First-principles data

Compound  Space group  System  Method  Remark  Result  experiment
tetragonal RuAl  P4/mmm  -  r2SCAN  -  density 8.015 g/cm3; average nearest-neighbor distance ⟨d_NN⟩ 2.583 Å; unit cell dimension a 2.986 Å; lattice constant c 2.976 Å; average of the 4 shortest interatomic distances from the Ru site 2.583 Å  RuAl (CsCl type (B2), Pm-3m): density 7.87 g/cm³ (theoretical density)
CuAu-ordered InCuTe2  P-4m2  -  HSE06  -  theoretical band gap E_g 0.83 eV  InCuTe2 (I-42d): band gap 0.95 eV
rhombohedral Lu3MoO6  R-3  -  HSE06  -  net spin moment 0.30 μB per atom  -
rhombohedral NaRb2TlF6  R-3  -  r2SCAN  -  unit cell dimension a 6.230 Å; lattice constant c 15.17 Å; density 5.005 g/cm3; average nearest-neighbor distance ⟨d_NN⟩ 2.331 Å; shortest Na–neighbor distance in the first coordination shell 2.244 Å; distance from sodium to the furthest atom in its first coordination sphere 2.244 Å  -
tetragonal ZrNiCu  I4mm  -  r2SCAN  -  formation energy -0.28 eV per atom  -
hexagonal Hf3W3Ge2Si  P-62m  -  MACE-MPA-0 (machine-learned potential)  -  lowest optical phonon frequency at Γ (imaginary shown as negative) 78.87 cm-1  -
monoclinic Ga2AlB3N2As4  Cm  -  HSE06  -  formation energy -0.16 eV per atom  -
trigonal Ta3Cu2Al3  P3m1  -  PET-OMat-S (machine-learned potential)  without LO-TO splitting  highest phonon wavenumber at q = 0 (without LO–TO splitting) 331 cm-1  -
trigonal RaMgAsH  P3m1  -  mTASK  -  theoretical minimum direct band gap 3.806 eV  -
rhombohedral La2PbSnO6  R-3  -  r2SCAN  -  lowest optical phonon frequency at Γ (imaginary shown as negative) 80.93 cm-1  -
orthorhombic Ru2CuAl3  Amm2  -  PET-OMat-S (machine-learned potential)  doubtful: it relaxed to a cell whose proportions differ from the given one's by over 8%  formation energy -0.36 eV per atom  -
tetragonal LaCuAlSi2  I-4m2  -  LDA+SOC  doubtful: it includes the strain energy of another functional's geometry  formation energy -0.52 eV per atom  -
chalcopyrite CdGeAs2  -  -  LDA  -  volume 24.5 A^3/atom  -
orthorhombic Ti3MoSi2Ge2  Pmm2  -  PBEsol  -  volume 15.1 A^3/atom  -
tetragonal Ti4Pd  I4/mmm  -  optB86b-vdW  -  density of states within about 0.2 eV of the Fermi energy 1.398 states/eV per atom  -
hexagonal TeAsCl  P6_3mc  -1.2% [1-100] uniaxial strain  HSE06+D3  -  theoretical minimum direct band gap 1.932 eV; strain-induced change in total energy 0.886 meV atom⁻¹; uniaxial stress σ (positive in tension) -0.871 GPa  -
Tl3SbS3  R3m  -  PBEsol  -  lowest optical phonon frequency at Γ (imaginary shown as negative) 32.76 cm-1; lattice thermal conductivity (κ_xx + κ_yy + κ_zz)/3 at 300 K 0.355 W m⁻¹ K⁻¹; κ_lat ⊥ c at 300 K 0.382 W m⁻¹ K⁻¹; c-axis lattice thermal conductivity at 300 K 0.299 W m⁻¹ K⁻¹; mean κ_lat of the monoisotopic crystal at T = 300 K 0.355 W m⁻¹ K⁻¹  thermal conductivity 0.42 W/(m K) (300 K)
D022 NbAl3  -  uniaxially strained by -1.5% along [100], zero transverse strain  PBEsol  -  lowest optical phonon frequency at Γ (imaginary shown as negative) 176.4 cm-1  -
cubic Mg6Tl2N  Fm-3m  -  rev-vdW-DF2  -  density of states within about 0.2 eV of the Fermi energy 0.431 states/eV per atom  -
TlSe-type In0.5Ga0.5Te  I4/mcm  +2% equibiaxial strain in (110)  HISS  -  volume 31.5 A^3/atom  -
monoclinic ordered Hf0.5Zr0.5SeTe  P2/m  -  HSE06+D3(BJ)  -  density of states within about 0.2 eV of the Fermi energy 0.098 states/eV per atom  -
hexagonal BaMgAu  P-6m2  -  r2SCAN  -  ρλ perpendicular to the c-axis 17.54 10⁻¹⁶ Ω m²; c-axis resistivity–mean free path product 21.26 10⁻¹⁶ Ω m²  -
trigonal HfPd2O6  P-31m  -  vdW-DF-cx  -  theoretical band gap E_g 0.92 eV  -
In3Al4P4As3  R3m  at 3 GPa  HSE06  -  volume 22.8 A^3/atom  -